{"compound": "ordered Cd0.25Zn0.75S", "space_group": "No. 115", "system": "in the CdZn3Se4 lattice", "method": "Stillinger-Weber (force field)", "remark": "without LO-TO splitting", "top optical phonon [cm-1]": 405}
{"compound": "ε-indium(II) selenide", "expt.": "highest zone-centre phonon 226 cm⁻¹ (Raman scattering)", "method": "PET-OMAD-S+D3(BJ) (machine-learned potential)", "remark": "without LO-TO splitting", "top optical phonon [cm-1]": 229}
{"compound": "chalcopyrite CuGaTe2", "space_group": "I-42d", "system": "-1.5% uniaxial strain along [110]", "method": "MACE-MPA-0+D3(BJ) (machine-learned potential)", "remark": "without LO-TO splitting", "top optical phonon [cm-1]": 208}
{"compound": "PdSbAs", "space_group": "Pmn21", "system": "+1.6% biaxial strain in the (001) plane, other dimensions held", "method": "SevenNet-0 (machine-learned potential)", "remark": "doubtful: it relaxed to a cell whose proportions differ from the given one's by over 8%; without LO-TO splitting", "top optical phonon [cm-1]": 173}
{"compound": "Zn5Sr", "space_group": "No. 191", "method": "DFT (LDA)", "remark": "without LO-TO splitting", "top optical phonon [cm-1]": 252}
{"compound": "CuBa2O2F", "space_group": "No. 166", "system": "-1% (0001) biaxial strain", "method": "DFT (PBEsol)", "remark": "without LO-TO splitting", "top optical phonon [cm-1]": 646}
{"compound": "Mg2Sc3AlO8", "space_group": "R-3m", "method": "DFT (PBEsol)", "remark": "without LO-TO splitting", "top optical phonon [cm-1]": 649}
{"compound": "Al3PAs2", "space_group": "Imm2", "system": "+3% biaxial strain in the (001) plane", "method": "DFT (PBEsol)", "remark": "without LO-TO splitting", "top optical phonon [cm-1]": 402}
{"compound": "α-VSr2O4", "space_group": "No. 139", "system": "+0.8% (100) biaxial strain", "expt.": "unstrained VSr2O4 (I4/mmm): highest zone-centre phonon 605 cm⁻¹ (polycrystal, 280 K, Lorentz fit to infrared reflectivity)", "method": "MACE-MPA-0 (machine-learned potential)", "remark": "without LO-TO splitting", "top optical phonon [cm-1]": 465}
{"compound": "HgMg3Se3Te", "space_group": "P3m1", "method": "DFT (PBEsol)", "remark": "without LO-TO splitting", "top optical phonon [cm-1]": 284}
{"compound": "Ta3Ir4Cu", "space_group": "Pmmm", "method": "HISS", "remark": "without LO-TO splitting", "top optical phonon [cm-1]": 206}
{"compound": "beta-gallium monoselenide", "system": "P = 1 GPa", "expt.": "GaSe (hexagonal layered (beta), P63/mmc) at ambient pressure: highest zone-centre phonon 306.4 cm⁻¹ (single crystal, Raman scattering)", "method": "r²SCAN+D3(BJ)", "remark": "doubtful: the differences between the cells may be largely numerical noise or rounding; without LO-TO splitting", "top optical phonon [cm-1]": 315}
{"compound": "Cu4SSeTe2", "space_group": "P3m1", "system": "+3% biaxial strain in the (10-10) plane, other dimensions held", "method": "DFT (r2SCAN)", "remark": "without LO-TO splitting", "top optical phonon [cm-1]": 247}
{"compound": "NbZr2C", "space_group": "Cmcm", "system": "+1% biaxial strain in the (010) plane", "method": "DFT (PBEsol)", "remark": "without LO-TO splitting", "top optical phonon [cm-1]": 496}
{"compound": "Sn5SSe3Te", "space_group": "No. 160", "method": "DFT (PBEsol)", "remark": "without LO-TO splitting", "top optical phonon [cm-1]": 198}
{"compound": "CuLi5O2Te", "space_group": "No. 123", "method": "DFT (PBEsol)", "remark": "without LO-TO splitting", "top optical phonon [cm-1]": 646}